Crystal; Symmetry; Case; Method; Remark; Result; experiment
corundum-type vanadium(III) oxide; No. 167; -; PBE0; -; Debye temperature TD 685 K; Debye temperature 580 K
Tm₂CdS₄; No. 227; r²SCAN-relaxed geometry; DD-RSH-CAM; 4f levels left out; computed band-gap energy 2.69 eV; optical gap 2.4 eV (spinel, approximate, optical absorption)
Pd2Ga; Pnma; -; GGA-PBEsol; -; average volume per atom 14.3 A^3/atom; volume 14.54 Å³/atom (diffraction)
orthorhombic neodymium orthoferrite; -; -; AM05; -; average volume per atom 11.7 A^3/atom; volume 11.82 Å³/atom (293 K, diffraction)
cubic Cs₂KMnF₆; -; -; revPBE; -; cell length a 9.421 Å; a = 9.067 Å (single crystal, single-crystal X-ray diffraction)
rock-salt europium monoxide; -; -; PBE0; -; computed band-gap energy 0.89 eV; band gap 1.12 eV
diamond cubic Si; Fd-3m; -; PBE+D3; -; "effective isotropic shear modulus μ 63.3 GPa; isotropic modulus of elasticity E 154 GPa; aggregate Poisson's ratio 0.219; elastic stiffness constant C11 156 GPa; elastic stiffness constant C12 59.8 GPa; elastic stiffness constant C13 59.8 GPa"; shear modulus 65.97 GPa (298 K), Young's modulus 163 GPa (single crystal, listed for {111} crack plane), Poisson's ratio 0.28 (298 K), C11 166 GPa (diamond, ultrasonic wave propagation), C12 65.23 GPa (diamond cubic, single crystal), C13 67.4 GPa (single crystal, sample axes, axes 1 and 2 not cube axes, laser ultrasonics group velocity)
natisite-type Li₂TiGeO₅; -; -; GGA-PBE; -; E_form -2.33 eV per atom; -
uvarovite (Ca₃Cr₂Si₃O₁₂); -; -; vdW-DF-cx; -; cell length a 11.992 Å; a = 11.97 Å (uvarovite)
rock-salt rubidium bromide; -; -; r2SCAN+D4; -; transverse optical phonon frequency at the Γ point 90.7 1/cm; zone-centre TO phonon 88 cm⁻¹ (infrared reflectivity oscillator fit)
ordered scheelite-type bismuth iron molybdate; -; -; r2SCAN+D4, with HSE06's ε∞; -; static relative permittivity 25.6; -
mixed-valence perovskite CsAuI₃; -; -; optB86b-vdW; -; E_form -0.73 eV per atom; -